- Ge$_4$TeSe$_3$ (Pmn2$_1$): r2SCAN+rVV10 formation enthalpy -0.13 eV atom⁻¹
- YMoF$_6$ (R$\bar{3}$): r2SCANh formation enthalpy -3.56 eV atom⁻¹
- VFe (Fd-3m): r2SCAN meta-GGA formation enthalpy 0.07 eV atom⁻¹
- Nb$_3$Mo$_3$SnGe (R3): r2SCAN meta-GGA formation enthalpy -0.23 eV atom⁻¹
- Cs2OsO5 (Fmm2): r2SCAN meta-GGA formation enthalpy -1.50 eV atom⁻¹
- Ca$_3$La$_2$Ge$_3$O$_{12}$ (Ia$\bar{3}$d): r2SCAN meta-GGA formation enthalpy -2.80 eV atom⁻¹
- Cu$_2$In$_2$Se$_3$S (C2): r2SCAN+rVV10 formation enthalpy -0.56 eV atom⁻¹
- Th$_5$SbTe$_4$ (I4/m): r2SCAN+rVV10 formation enthalpy -1.17 eV atom⁻¹
- Ca$_3$Ga$_2$N$_4$ (I4$_1$/acd): HSE06 hybrid DFT formation enthalpy -0.75 eV atom⁻¹
- Li$_2$Zn$_3$Ti$_6$O$_{16}$ (P2$_1$): HSE06 hybrid DFT formation enthalpy -2.76 eV atom⁻¹
- SrCaP$_2$ (P$\bar{6}$2m): r2SCAN meta-GGA formation enthalpy -1.22 eV atom⁻¹
- CaNi$_2$GeAs (I4mm): r2SCAN meta-GGA formation enthalpy -0.66 eV atom⁻¹
- NaLiTe (Pnma): vdW-DF-cx formation enthalpy -1.01 eV atom⁻¹
- KPaO3 (Pm-3m): r2SCAN meta-GGA formation enthalpy -3.37 eV atom⁻¹
- NbGa3 (I4/mmm): r2SCAN meta-GGA formation enthalpy -0.35 eV atom⁻¹
- Ca$_4$Ni$_3$In$_{16}$ (Pmm2): r2SCAN meta-GGA formation enthalpy -0.36 eV atom⁻¹
- 2H-tungsten disulphide: r2SCAN+rVV10 formation enthalpy -0.92 eV atom⁻¹; vs experimental value: formation enthalpy -259.4 kJ/mol (C7, 298.15 K)
- zinc-blende cadmium(II) sulfide: r2SCAN meta-GGA formation enthalpy -0.81 eV atom⁻¹; vs experimental value: formation enthalpy -148 kJ/mol (give or take 0.022, at 298 K, by oxide melt solution calorimetry)
- double perovskite Sr$_2$YSbO$_6$: r2SCAN meta-GGA formation enthalpy -2.94 eV atom⁻¹
- CoNi$_2$B (Pnma): r2SCAN meta-GGA formation enthalpy -0.16 eV atom⁻¹
- SrBiO$_2$Cl (Cmcm): rev-vdW-DF2 formation enthalpy -2.18 eV atom⁻¹
- CuInTeS (I2$_1$2$_1$2$_1$): r2SCAN meta-GGA formation enthalpy -0.46 eV atom⁻¹
- Sc$_2$VIr$_5$B$_2$ (P4/mbm): r2SCAN meta-GGA formation enthalpy -0.86 eV atom⁻¹
- Pr2SiO4(CN2) (P-1): r2SCAN meta-GGA formation enthalpy -2.54 eV atom⁻¹